Q: What does r2SCAN give for ZrNi2Sb (zirconium nickel antimonide) [Fm-3m] (remark: doubtful: it includes the strain energy of another functional's geometry)?
A: The formation energy is -0.4 eV per atom.

Task: estimate the r2SCAN+D3(BJ) result for C2CuN2Se2 [C2/m].
Answer: formation energy 0.4 eV per atom

Task: estimate the WC result for Fe3Se4 (iron selenide) [C2/m] (remark: doubtful: it includes the strain energy of another functional's geometry).
Answer: formation energy -0.3 eV per atom
In experiments on it, the formation enthalpy is -235 kJ/mol (powder, 298.15 K, assessed thermochemical data).

Q: What does r2SCAN give for VCo5Al2 intermetallic [R-3m] (remark: doubtful)?
A: The formation energy is -0.3 eV per atom.

Q: What does r2SCAN give for Zn2Ge3 (zinc germanide) [C2/m]?
A: The formation energy is 0.3 eV per atom.

Q: What does r2SCAN+rVV10 give for MnTe2 (manganese telluride) [R-3m] (remark: doubtful: it includes the strain energy of another functional's geometry)?
A: The formation energy is -0.4 eV per atom.
As measured, MnTe2 (Pa-3) has a formation enthalpy of -30 kcal/mol (298 K).

Q: What does PBEsol give for Ta2Al3 [C2/m]?
A: The formation energy is -0.2 eV per atom.
Experiment gives Ta2Al3 (phase not stated) a formation enthalpy of -0.196 eV/atom (298 K, Knudsen effusion mass spectrometry).

Task: estimate the rVV10 result for CdPb2Br6 [R-3m].
Answer: formation energy -1.1 eV per atom

Q: What does TM give for HgCuBrI [P3m1] (remark: doubtful: it includes the strain energy of another functional's geometry)?
A: The formation energy is -0.1 eV per atom.

Task: estimate the r2SCAN+SOC result for YZnSn intermetallic [P63/mmc].
Answer: formation energy -0.7 eV per atom

Q: What does PBEsol give for PbMn2SeTe2 [P3m1] (remark: not the ground state)?
A: The formation energy is 0.0 eV per atom.

Task: estimate the LDA result for ZrTiFe2Ir2Si2 [P-4m2] (remark: doubtful: it includes the strain energy of another functional's geometry).
Answer: formation energy -0.7 eV per atom

Q: What does PBEsol give for Ta3NbC5 (tantalum niobium carbide) [Cm]?
A: The formation energy is -0.1 eV per atom.

Q: What does LDA give for Ta4Pd3Pt intermetallic [Fmm2] (remark: doubtful: it includes the strain energy of another functional's geometry)?
A: The formation energy is -0.4 eV per atom.

Task: estimate the r2SCAN result for Pt4CoCu5 intermetallic [C2/m].
Answer: formation energy -0.1 eV per atom

Q: What does LDA give for theta-TaN?
A: The formation energy is -1.6 eV per atom.
When TaN (phase not stated) is measured, the formation enthalpy is -58.2 kcal/mol (298 K).

Task: estimate the r2SCAN result for SnS (tin sulfide) [P63mc].
Answer: formation energy -0.3 eV per atom
Experiment gives SnS (Pnma) a formation enthalpy of -100 kJ/mol (298 K).

Task: estimate the AM05 result for Hg4AgAl3 intermetallic [P4/mmm].
Answer: formation energy -0.2 eV per atom

Task: estimate the SevenNet-l3i5 (machine-learned potential) result for KUO3 (potassium uranium oxide) [Pm-3m].
Answer: formation energy -2.9 eV per atom
In experiments on it, the formation enthalpy is -1522.9 kJ/mol, or -3.1568 eV/atom (powder, 298.15 K, solution calorimetry).

Q: What does BEEF-vdW give for Sb4S2SeTe3 [Imm2]?
A: The formation energy is 0.0 eV per atom.

Task: estimate the r2SCAN result for GePtS2Te2 [P-3m1] (remark: doubtful: it includes the strain energy of another functional's geometry).
Answer: formation energy -0.2 eV per atom

Task: estimate the vdW-DF3-opt2 result for MgS (magnesium sulfide) [P3m1].
Answer: formation energy -1.6 eV per atom
In the lab, MgS (Fm-3m) shows a formation enthalpy of -345 kJ/mol (298 K, thermochemical tables).

Q: What does MS-B86bl give for Na2SnF6 (sodium tin fluoride) [P-31m]?
A: The formation energy is -2.6 eV per atom.

Q: What does rVV10 give for Hf4VSSe9 [P3m1]?
A: The formation energy is -1.1 eV per atom.

Q: What does PBEsol+D3 give for BaCaZnP2 (barium calcium zinc phosphide) [Cmc21] (remark: doubtful: it includes the strain energy of another functional's geometry)?
A: The formation energy is -1.0 eV per atom.

Q: What does LDA give for NaAu3ZrSe2S2 [Cmm2]?
A: The formation energy is -0.6 eV per atom.

Q: What does vdW-DF2 give for YPtP (yttrium platinum phosphide) [P-6m2]?
A: The formation energy is -1.3 eV per atom.

Q: What does MS-PBEl give for CsRbV2N4 (cesium rubidium vanadium nitride) [F-43m]?
A: The formation energy is -0.7 eV per atom.

Q: What does PET-OMat-S (machine-learned potential) give for CoNi2Cd intermetallic [P4/mmm]?
A: The formation energy is 0.1 eV per atom.

Q: What does HSE06 give for Be2HgZnSeTe3 [Pmm2]?
A: The formation energy is -0.5 eV per atom.

Task: estimate the optPBE-vdW result for MnCo4In5 intermetallic [P4/mmm] (remark: doubtful: it includes the strain energy of another functional's geometry).
Answer: formation energy 0.2 eV per atom

Q: What does HSE06 give for In8O8Te3S [P4/mmm] (remark: doubtful: it includes the strain energy of another functional's geometry)?
A: The formation energy is -0.9 eV per atom.